Simulation summary

Within PET-OMAD-S (machine-learned potential), monoclinic NbRe₂ScTa₂ in Cm is found to have an incompressibility of 198 GPa.

orthorhombic As₃Ga₂In₂Sb in Pmm2 was studied in PET-OMAD-S (machine-learned potential), where its incompressibility equals 54 GPa.

Within EAM (force field), monoclinic CoCu in C2/m is found to have an incompressibility of 140 GPa.

cubic Cr₄NiSe₈Zn in F-43m was studied in PET-OMat-S (machine-learned potential), where its incompressibility equals 70 GPa.

rhombohedral GaInSSe in R3m was studied in PBE+D3(BJ), where its incompressibility equals 31 GPa.

rock-salt NSc in Fm-3m was studied in MS2, where its incompressibility equals 219 GPa. Experimentally, it has a bulk modulus of 221 GPa (powder, synchrotron XRD in a diamond anvil cell to 53.9 GPa).

monoclinic F₈Mn₃Zn in P2/m was studied in SevenNet-0 (machine-learned potential), where its incompressibility equals 82 GPa.

Within PET-OMat-S+D3(BJ) (machine-learned potential), monoclinic In₂N₅Sc₃ in C2/m is found to have an incompressibility of 187 GPa.